DFT results

MACE-MPA-0 (machine-learned potential) predicts that Y2LuInO (P4/mmm) (at 15 GPa) has a lowest optical phonon at the zone centre (negative if imaginary) of 98.10 cm⁻¹. DFT-HSE06 predicts that tetragonal Zr<sub>4</sub>PdPt (P4/mmm) has a bulk modulus of 137 GPa. DFT-r2SCAN gives trigonal ordered In<sub>0.5</sub>Al<sub>0.5</sub>P<sub>0.5</sub>As<sub>0.5</sub> (P3m1) (at 1 GPa) a volume of 24 Å³/atom. DFT-PBEsol predicts that trigonal NaIrS<sub>2</sub> (P-3m1) (remark: without LO-TO splitting) has a highest zone-center phonon of 344 cm-1. DFT-HSE06 predicts that tetragonal ordered RbNa<sub>0.5</sub>Li<sub>0.5</sub>S (P-4m2) has a calculated band gap of 3.8 eV. rVV10 predicts that orthorhombic KH<sub>2</sub>I (Pmmn) has a formation energy of -0.9 eV/atom. revTPSS predicts that trigonal lithium hexafluoroplumbate (Li<sub>2</sub>PbF<sub>6</sub>) (P-31m) has a formation energy of -2.4 eV/atom. PET-OMat-S (machine-learned potential) gives hexagonal diamond silicon (P6<sub>3</sub>/mmc) (-1.5% biaxial strain in the (0001) plane) (remark: without LO-TO splitting) a highest zone-center phonon of 517 cm-1. In the lab, unstrained Si (4-layer polytype, P63/mmc) shows a highest zone-centre phonon of 516 cm⁻¹ (powder, Raman at room temperature). TM predicts that trigonal In<sub>2</sub>GaAs<sub>2</sub>Sb (P3m1) (-1.6% uniaxial strain along [0001]) has a density of states within about 0.2 eV of the Fermi level of 0.058 states/eV per atom, an energy relative to the unstrained cell of 1.708 meV/atom and a uniaxial stress, positive in tension of -1.325 GPa. MACE-MPA-0 (machine-learned potential) gives MnNi7 (Fm-3m) (-0.75% biaxial strain in the (001) plane) (remark: without LO-TO splitting) a highest zone-center phonon of 289 cm-1. DFT-HSE06 predicts that monoclinic ordered SrCaMgAs<sub>0.5</sub>P<sub>1.5</sub> (Cm) (+1.5% shear strain between [001] and [010]) has a mean distance to the nearest neighbour of 2.760 Å, a shortest distance from Sr to its first shell of neighbours of 3.103 Å and a longest distance from Sr to its first shell of neighbours of 3.242 Å. DFT-PBEsol gives tetragonal NbCo<sub>2</sub>Ni (P4/mmm) an elastic constant C12 of 168.5 GPa, an elastic constant C13 of 192.5 GPa, an elastic constant C33 of 365.5 GPa, an elastic constant C44 of 164.4 GPa, a largest spin moment on one atom of 0.401 μB and a Poisson's ratio (Hill average) of 0.275. r2SCAN+SOC gives orthorhombic Ag<sub>2</sub>ZnSiS<sub>2</sub>Te<sub>2</sub> (Fmm2) a volume of 25 Å³/atom. DFT-HSE06 predicts that Ti3ZnAl3Si2 (P-62m) (on the lattice of Sc3ZnAl3Si2) has a calculated band gap of 0.0 eV. SevenNet-0 (machine-learned potential) gives Cu2Zn3O5 (R3m) (remark: without LO-TO splitting) a highest zone-center phonon of 478 cm-1. DFT-PBEsol gives trigonal Be<sub>3</sub>CdZn<sub>2</sub>Te<sub>6</sub> (P3m1) a bulk modulus of 52 GPa.